DFT results

Task: estimate the MACE-MPA-0 (machine-learned potential) result for ordered Sn0.25Si0.25Ge0.5 (Cm, no. 8) (ordered, space group Cm, 44% unlike pairs).
Answer: volume 25 A^3/atom

Task: estimate the r2SCAN+D3(BJ) result for NbW2MoS8 (Pmm2, no. 25).
Answer: volume 18 A^3/atom

Q: What does r²SCAN give for In4SbP3 (P-43m) (+3% biaxial strain in the (001) plane)?
A: The volume is 29 A^3/atom.

Task: estimate the PBE+D3(BJ) result for ordered In0.25Ga0.75Te (P3m1, no. 156).
Answer: volume 31 A^3/atom

Q: What does GGA-PBE give for Au2PdSn3 (R-3c)?
A: The volume is 23 A^3/atom.

Task: estimate the GGA-PBEsol result for Mn3CoO4 (R-3m, no. 166).
Answer: volume 10 A^3/atom

Task: estimate the GGA-PBE result for CoPd2Si6 (Immm).
Answer: volume 15 A^3/atom

Q: What does GGA-PBE give for Sr3Zr2SnO9 (P4/mmm, no. 123) (at 4 GPa)?
A: The volume is 14 A^3/atom.

Task: estimate the rev-vdW-DF2 result for AlB2P3 (Fmm2, no. 42).
Answer: volume 19 A^3/atom

Measurements on Y2Mn2O7 (Fd-3m) find a volume of 11.06 Å³/atom (298 K, diffraction).
Q: What does GGA-PBEsol give for pyrochlore Y2Mn2O7?
A: The volume is 11 A^3/atom.

Task: estimate the GGA-PBEsol result for In2GaPAs2 (Cm, no. 8) (uniaxial [001] strain of +0.5%).
Answer: volume 25 A^3/atom

Task: estimate the GGA-PBE result for Sn2ZrTiO6 (P4/mmm, no. 123).
Answer: volume 13 A^3/atom

Task: estimate the GGA-PBEsol result for ZrHfSiO6 (P2, no. 3) (at 1 GPa).
Answer: volume 20 A^3/atom

Q: What does rVV10 give for ScPbPI2 (P-6m2, no. 187)?
A: The volume is 39 A^3/atom.

Task: estimate the MACE-MPA-0 (machine-learned potential) result for Ru2CoNiSi8 (R3m) (at 8 GPa).
Answer: volume 14 A^3/atom

Q: What does SevenNet-l3i5 (machine-learned potential) give for Ca2CuFeO4 (P4/mmm)?
A: The volume is 12 A^3/atom.

Task: estimate the GGA-PBE result for BePbAs2 (R3m, no. 160).
Answer: volume 24 A^3/atom

Q: What does LDA give for Ge2SbAlTe5 (P3m1) (at 1.5 GPa)?
A: The volume is 26 A^3/atom.

Q: What does GGA-PBE give for GeBiTe2 (C2/m) (remark: doubtful)?
A: The volume is 31 A^3/atom.

Q: What does LDA give for LiPt2Sn (Fm-3m)?
A: The volume is 15 A^3/atom.

Task: estimate the GFN1-xTB (tight binding) result for InGa2P3 (P6_3mc, no. 186).
Answer: volume 23 A^3/atom

As measured, unstrained Si2N2O (Cmc21) has a volume of 11.76 Å³/atom (diffraction).
Q: What does r²SCAN give for sinoite (disilicon dinitride oxide) ((001) plane strained biaxially by +3%)?
A: The volume is 12 A^3/atom.

In experiments on Ag (P63/mmc), the volume is 17.81 Å³/atom (diffraction).
Q: What does SCC-DFTB (tight binding) give for hcp Ag (P63/mmc) (started as hcp)?
A: The volume is 19 A^3/atom.

Q: What does GGA-PBEsol give for IrPtGe2 (Pmn2_1, no. 31) (at 9 GPa)?
A: The volume is 15 A^3/atom.